monoclinic Li2ZrO3 (C2/c), +0.5% biaxial strain in the (001) plane by RPBE -> calculated band-gap energy 3.89 eV; vs observed: unstrained Li2ZrO3 (C2/c): smallest direct gap 5.5 eV (powder, UV-vis diffuse reflectance)